Simulation summary

C6H5ClN2O2 (space group Pc, monoclinic), at 2 GPa
functional: PET-MAD-S 1.6+D3(BJ) (machine-learned potential)
atomic volume: 9 A^3/atom
experiment: C6H5ClN2O2 (Pc) at ambient pressure: volume = 11.31 Å³/atom (293 K, diffraction)

B4CoFe2La2Pt (space group C222, orthorhombic), -0.75% uniaxial strain along [001]
functional: r2SCAN
atomic volume: 14 A^3/atom

rock-salt NSc, +1% biaxial strain in the (001) plane
functional: MACE-MPA-0 (machine-learned potential)
atomic volume: 12 A^3/atom
experiment: unstrained NSc (Fm-3m): volume = 11.46 Å³/atom (diffraction)

TaNbTe4 (space group R3m)
functional: rVV10
atomic volume: 28 A^3/atom